{"compound": "Li₅UO₆", "space_group": "C2/m", "method": "r2SCAN meta-GGA", "magnetic moment at the U site [μB]": 0.05}
{"compound": "BaCa₂EuSb₂O", "space_group": "I4mm", "method": "r²SCAN+rVV10", "magnetic moment at the Eu site [μB]": 6.72}
{"compound": "IrCl₄F₆", "space_group": "P2₁/c", "method": "r²SCAN+rVV10", "magnetic moment at the Ir site [μB]": 1.09}
{"compound": "CsPuGeS₄", "space_group": "P-1", "method": "r²SCAN+rVV10", "magnetic moment at the Pu site [μB]": 4.76}
{"compound": "Tl2CuCoF6", "space_group": "I4/mmm", "method": "r²SCAN+U", "magnetic moment at the Cu site [μB]": -0.75, "magnetic moment at the Co site [μB]": 2.61}
{"compound": "Mn6Ga2C", "space_group": "P4/mmm", "method": "r2SCAN meta-GGA", "magnetic moment at the Ga site [μB]": -0.08, "magnetic moment at the C site [μB]": -0.23}
{"compound": "Rb₄IO₆", "space_group": "R-3c", "method": "r2SCAN meta-GGA", "magnetic moment at the O site [μB]": 0.15}
{"compound": "CoFeSbO₆", "space_group": "P-31c", "method": "r²SCAN+U", "magnetic moment at the Co site [μB]": 1.04, "magnetic moment at the Fe site [μB]": 4.05, "magnetic moment at the O site [μB]": 0.08}
{"compound": "CeMnH₅", "space_group": "Cmcm", "method": "r2SCAN meta-GGA", "magnetic moment at the Ce site [μB]": 0.76, "magnetic moment at the Mn site [μB]": -0.73}
{"compound": "CuRuO₃", "space_group": "Im-3", "method": "r²SCAN+U", "magnetic moment at the Ru site [μB]": 1.11, "magnetic moment at the O site [μB]": 0.13}
{"compound": "AgMn2Br6", "space_group": "P-31m", "method": "r²SCAN+U+rVV10", "magnetic moment at the Ag site [μB]": -0.16, "magnetic moment at the Mn site [μB]": 4.43, "magnetic moment at the Br site [μB]": -0.03}
{"compound": "NpCl4", "space_group": "C2/m", "method": "r²SCAN+rVV10", "magnetic moment at the Np site [μB]": 2.81}
{"compound": "Co₂Pt", "space_group": "I4₁/amd", "method": "r2SCAN meta-GGA", "magnetic moment at the Pt site [μB]": 0.33}
{"compound": "CuSnH₂F₈", "space_group": "P-1", "method": "r²SCAN+rVV10", "magnetic moment at the Cu site [μB]": 0.78}
{"compound": "BaMn(PO₄)₂", "space_group": "P-3", "method": "r²SCAN+U", "magnetic moment at the Mn site [μB]": 2.60}
{"compound": "Cs₂PuCl₄", "space_group": "I4/mmm", "method": "r²SCAN+rVV10", "magnetic moment at the Pu site [μB]": 5.32}
{"compound": "KCuAsO4", "space_group": "I-4", "method": "r²SCAN+U", "magnetic moment at the Cu site [μB]": 0.74, "magnetic moment at the O site [μB]": 0.05}
{"compound": "RbCeMgCl₆", "space_group": "P-31c", "method": "r²SCAN+U", "magnetic moment at the Ce site [μB]": 0.99}
{"compound": "CeBi2O4Te", "space_group": "P4/mmm", "method": "r²SCAN+U", "magnetic moment at the Ce site [μB]": 0.10}
{"compound": "VMoO₅", "space_group": "Cm", "method": "r²SCAN+U+rVV10", "magnetic moment at the V site [μB]": 0.29, "magnetic moment at the Mo site [μB]": 0.34, "experiment": "VMoO5 (P4/n): ordered moment = 0.41 μB (for V, 2 K, neutron powder diffraction)"}
{"compound": "LaMnPdGe₂", "space_group": "I-4m2", "method": "r2SCAN meta-GGA", "magnetic moment at the La site [μB]": 0.04, "magnetic moment at the Mn site [μB]": 3.86, "magnetic moment at the Pd site [μB]": 0.12, "magnetic moment at the Ge site [μB]": -0.05}
{"compound": "Fe₂OF₃", "space_group": "Cmcm", "method": "r²SCAN+U", "magnetic moment at the O site [μB]": 0.21}
{"compound": "La₂MnCu₃Ge₄", "space_group": "P-4m2", "method": "r2SCAN meta-GGA", "magnetic moment at the La site [μB]": 0.04, "magnetic moment at the Mn site [μB]": 3.82}
{"compound": "LiCaWF₈", "space_group": "I-4", "method": "r²SCAN+U", "magnetic moment at the W site [μB]": 0.50}
{"compound": "MnSi₄P₄", "space_group": "P1", "method": "r2SCAN meta-GGA", "magnetic moment at the Mn site [μB]": 1.34}
{"compound": "MnRh4Ga5", "space_group": "P4/mmm", "method": "r2SCAN meta-GGA", "magnetic moment at the Mn site [μB]": 3.28}
{"compound": "InNp2Cl8", "space_group": "C2/m", "method": "r²SCAN+rVV10", "magnetic moment at the Np site [μB]": 3.35}
{"compound": "Cs₂KNiF₆", "space_group": "I4/mmm", "method": "r²SCAN+U", "magnetic moment at the Ni site [μB]": 0.90}
{"compound": "Ba2InHfO6", "space_group": "Fm-3m", "method": "r2SCAN meta-GGA", "magnetic moment at the O site [μB]": 0.17}
{"compound": "Tl₂InNpI₆", "space_group": "R3", "method": "r²SCAN+U", "magnetic moment at the Np site [μB]": 3.87}
{"compound": "V₅W₄Pd", "space_group": "P4/mmm", "method": "r2SCAN meta-GGA", "magnetic moment at the Pd site [μB]": 0.12}
{"compound": "PdIrTeO₆", "space_group": "P-31c", "method": "r2SCAN meta-GGA", "magnetic moment at the Pd site [μB]": 1.12, "magnetic moment at the Ir site [μB]": -0.26}